PbCdSSe (P6₃mc), (10-10)-oriented surface, 3.6 Å film by PBE → E_vac − E_CBM 3.69 eV
BaAu₂PbO₄ (C2/m), (010)-oriented surface, 3.8 Å film by r²SCAN (remark: doubtful: it includes the strain energy of another functional's geometry) → specific surface energy 0.40 J/m^2
ordered AlAs₀.₄Sb₀.₆ (I-4m2), neutral native antimony interstitial, 30-atom cell by revPBE → calculated highest occupied to lowest unoccupied eigenvalue gap 0.000 eV
Co₂NiSi₆ (I4/mmm), (100)-oriented surface, 3.8 Å film by r²SCAN → average nearest-neighbor distance 2.273 Å, film thickness measured between the outermost atomic centers 2.046 Å, separation of the closest pair of atoms 2.255 Å
defect chalcopyrite cadmium gallium selenide, gallium-site germanium (site 1 of 2), 1 in 10 by HSE06 → calculated largest spacing between adjacent energy levels near the Fermi level 1.395 eV, calculated highest occupied to lowest unoccupied eigenvalue gap 0.587 eV, total spin moment per cell 1 μB, maximum local spin moment 0.137 μB [measured: undoped CdGa2Se4 (I-4): band gap 2.43 eV (single crystal, photoelectric measurements)]
B1 yttrium nitride, (001)-oriented surface, 7.3 Å film by PBEsol → E_vac − E_CBM 3.00 eV
ε-iron monosilicide, (001)-oriented surface, 4.4 Å film by HSE06 (remark: doubtful) → calculated lowest direct bandgap 0.839 eV [measured: bulk FeSi (P213): smallest direct gap 0.08 eV (single crystal, 4.2 K, infrared reflectivity and THz spectroscopy)]
HfV2C3 (Immm) by PET-OMat-S (machine-learned potential) → bulk modulus B 265 GPa
Sn₃S₂Se₄ (C2/m) by r2SCAN+D3(BJ) → ΔHf -0.49 eV per atom
CoPt2Ni (Pmmm), (110) surface, 8.6 Å film by LDA (VWN) → net spin moment 0.81 μ_B/atom
Nb3Te4 (P63/m) by PET-OMAD-S (machine-learned potential) → volume per atom 25.3 Å^3/atom [measured: volume 25.69 Å³/atom (diffraction)]
ordered Al₀.₅In₀.₅CuO₂ (P-3m1) by PET-MAD-S 1.6 (machine-learned potential) → volume per atom 11.7 Å^3/atom
CsCl-type rubidium bromide (Pm-3m), (110)-oriented surface, 8.6 Å film by PBE → ionization potential (IP) 4.94 eV
β-Ga2O3 (C2/m), (100) surface, 11.9 Å film by PBEsol+D3 → calculated lowest direct bandgap 2.219 eV [measured: bulk Ga2O3 (β, monoclinic, C2/m): smallest direct gap 4.76 eV]
chromium sulfide bromide (Pmmn), nanosheet, 1 layer by MACE-MPA-0 (machine-learned potential) (remark: doubtful: it includes the strain energy of another functional's geometry) → ΔHf -0.83 eV per atom
RhCoAl₂ (P4/mmm) by r²SCAN (remark: doubtful: it includes the strain energy of another functional's geometry) → ΔHf -0.87 eV per atom
B2 TiRu, neutral ruthenium on the titanium site, 32-atom cell by PBE → density of electronic states g(E) within roughly 0.4 eV on either side of the Fermi level 0.460 states/eV per atom
C16 Zr₂Ni (I4/mcm), (101)-oriented surface, 8.2 Å film by PET-OMat-S (machine-learned potential) → specific surface energy 1.63 J/m^2
TiSSe (R3m), nanosheet, 3 layers by LDA → calculated electronic band gap 0.18 eV
ordered In₀.₅Ga₀.₅Se (R3m), nanosheet, 2 layers by PBE0@PBE → calculated electronic band gap 2.27 eV
YSc₃InN₅ (Imm2), neutral scandium vacancy (site 3 of 3), 30-atom cell, from the pure elements by SevenNet-l3i5+D3(BJ) (machine-learned potential) → formation energy 7.47 eV
cadmium chloride (R-3m), nanosheet, 4 layers by r²SCAN → E_vac − E_CBM 4.02 eV
Ge3Sn2SiN8 (C2) by MACE-MPA-0 (machine-learned potential) → ΔHf -0.11 eV per atom
IrSbS (Pmn21), (100) surface, 7.7 Å film by LAK (remark: doubtful: it includes the strain energy of another functional's geometry) → specific surface energy 1.30 J/m^2
aluminum phosphide, film, in (110) orientation,, about 12 Å thick, with N for the outermost P by PBEsol → average nearest-neighbor distance 2.139 Å, thickness between the outermost atoms 8.423 Å, distance from a substituted site to the nearest host atom in the film 1.869 Å
ordered W₀.₂₅Mo₀.₇₅O₃ (Pm), oxygen-site nitrogen (site 10 of 12), 4.17% N by HSEsol → calculated highest occupied to lowest unoccupied eigenvalue gap 1.720 eV, total spin moment per cell 1 μB, maximum local spin moment 0.691 μB
Y2CoGa8 (P4/mmm), neutral Ga vacancy (site 2 of 3), 33-atom cell, from the pure elements by PBE → formation energy 0.86 eV
MgTe (P6422) by LDA → calculated largest spacing between adjacent energy levels near the Fermi level 1.514 eV, calculated highest occupied to lowest unoccupied eigenvalue gap 1.514 eV [measured: MgTe (phase not stated): band gap 3.5 eV (approximate)]
MoReS₄ (C2/m), nanosheet, 2 layers by LDA → density of electronic states g(E) within roughly 0.2 eV on either side of the Fermi level 0.460 states/eV per atom
Pd2Ni3 (C2/m), (100) surface, 3.7 Å film by PBEsol → density of electronic states g(E) within roughly 0.2 eV on either side of the Fermi level 1.766 states/eV per atom, spin polarization near EF -75.29 %, maximum local spin moment 0.863 μB
Ti₂VFe₃ (P-3m1) by PBE (remark: doubtful) → density of electronic states g(E) within roughly 0.4 eV on either side of the Fermi level 0.771 states/eV per atom, spin polarization near EF 32.02 %
alpha-iron, (001)-oriented surface, 5.7 Å film by r²SCAN (remark: doubtful: it includes the strain energy of another functional's geometry) → specific surface energy 2.40 J/m^2 [measured: Fe (Im-3m): mean surface energy 2.17 J/m²]